First-principles data

Ag₃Zn₄Al₄(100) surface (P1̄, triclinic), 14.1 Å thick film by hybrid DFT (HSE06) → calculated Eg 0.00 eV
Mg4Sc6HfZr (I4/mmm) by hybrid DFT (HSE06) → calculated Eg 0.00 eV
PtTe (P63/mmc) by hybrid DFT (HSE06) → calculated Eg 0.00 eV [lab value: PtTe (R-3m): band gap 0 eV (a metal, no gap)]
LiUN₂ (I4₁/amd, tetragonal) by DFT (r2SCAN) → calculated Eg 0.28 eV
CuC₂NH₂Br (P1̄, triclinic) by HISS → calculated Eg 2.67 eV
Zr₂ZnSi (Amm2, orthorhombic) by rev-vdW-DF2 → calculated Eg 0.00 eV
PbSn₂S₂Se (Cmc2₁, orthorhombic) by HISS → calculated Eg 1.33 eV
ZrNb2VN4 (Imm2), (100) surface, 7.4 Å film by hybrid DFT (HSE06) → calculated Eg 0.00 eV
MnPt₂Sn₄(0001) surface (R3̄m, rhombohedral), 9.1 Å thick film by hybrid DFT (HSE06) → calculated Eg 0.00 eV
SrSn₂O₃ (Cmcm, orthorhombic) by AM05 → calculated Eg 0.34 eV
Mn₃Fe₃Ni₄(110) surface (P4/mmm, tetragonal), 3.5 Å thick film by DFT (r2SCAN) → calculated Eg 0.00 eV
RuIr5 (P4/mmm) by PBEsol+DMFT → calculated Eg 0.00 eV
UO₂F₂, atomically thin sheet by HISS → calculated Eg 6.73 eV
La3Bi2Se (P-3m1), (10-10) surface, 7.8 Å film by hybrid DFT (HSE06) → calculated Eg 0.00 eV
VOBr₂ (Immm, orthorhombic), atomically thin sheet, 2 layers thick by PBEsol+DMFT → calculated Eg 0.30 eV
Au₄Ag₇Sb (C2/m, monoclinic) by hybrid DFT (HSE06) → calculated Eg 0.00 eV
full-Heusler ZrNi₂Sn by PBEsol+DMFT → calculated Eg 0.00 eV [lab value: band gap 0 eV (Heusler, a metal, no gap)]
Hg2Zn3S5 (Imm2), (100) surface, 7.8 Å film by HISS+SOC → calculated Eg 2.96 eV
RuTlF₆(112̄0) surface (R3̄m, rhombohedral), 11.5 Å thick film by hybrid DFT (HSE06) → calculated Eg 2.42 eV
Mg₂Zn₃STe₄(112̄0) surface (R3m, rhombohedral), 6.4 Å thick film by HSEsol → calculated Eg 2.61 eV
Ga₃NAsSb(010) surface (Imm2, orthorhombic), 9.8 Å thick film by hybrid DFT (HSE06) → calculated Eg 0.00 eV
InTaO₄ (C2/m, monoclinic) by HSEsol → calculated Eg 5.09 eV
SrCa₂Zn₂ (I4/mmm, tetragonal) by DFT-LDA → calculated Eg 0.00 eV
Mg2PbS3 (P-3m1), (11-20) surface, 5.7 Å film by WC → calculated Eg 0.21 eV
ScIn₂AlN₄ (Pm, monoclinic) by GW (G0W0@PBE) → calculated Eg 2.04 eV
Al5N3As2 (C2) by hybrid DFT (HSE06) → calculated Eg 1.71 eV
HfPd₅Cu₂ (I4/mmm, tetragonal) by hybrid DFT (HSE06) → calculated Eg 0.00 eV
Hf2CuGe2 (C2/m) by TASK → calculated Eg 0.00 eV
TaPt₅, film, in (110) orientation,, ~14 Å thick ({311} of the parent cubic lattice) by DFT (PBEsol) → calculated Eg 0.00 eV
TaSn₃S₂Se₆ (P2/m, monoclinic) by HSE12s → calculated Eg 0.00 eV
SrGe2As2 (R-3m), sheet, 3 layers by hybrid DFT (HSE06) → calculated Eg 0.30 eV
Mg₂PtAg₃ (P2/m, monoclinic) by hybrid DFT (HSE06) → calculated Eg 0.00 eV